Calculated properties

crystal & symmetry & system & functional & V/N [A^3/atom] & observed \\
\hline
Ti3Nb & Pmmn & - & r²SCAN & 17 & - \\
γ-GaSe & R3m & - & HSE06+D3 & 24 & GaSe (P63/mmc): volume 24.24 Å³/atom (diffraction) \\
Bi2In2Te5 & P-3m1 & - & r²SCAN+rVV10 & 33 & - \\
BaSr2Au2 & R-3 & - & r²SCAN & 35 & - \\
ZnAlPSe & R3m & without spin polarization & HSEsol & 21 & - \\
Fe3Ni2 & P4/mmm & - & r²SCAN+rVV10 & 11 & - \\
ScCoSn & Pnma & - & r²SCAN & 19 & - \\
CuBe2GaS4 & I-42m & - & r²SCAN & 16 & - \\
GeO & P212121 & - & r²SCAN+rVV10 & 15 & - \\
Sr2NH & R-3m & - & r²SCANh & 20 & - \\
Ni4SiB & P21/m & - & r²SCAN & 10 & - \\
V2CAs MAX phase & - & - & r²SCAN & 12 & - \\
CrOF3 & P41 & - & r²SCAN+U & 12 & - \\
Sc2SnTe4 & C2/m & - & vdW-DF3-opt2 & 32 & - \\
Cu2MoO4 & Fddd & - & r²SCAN+U & 14 & - \\
ScTiO & P4/nmm & - & r²SCAN & 13 & - \\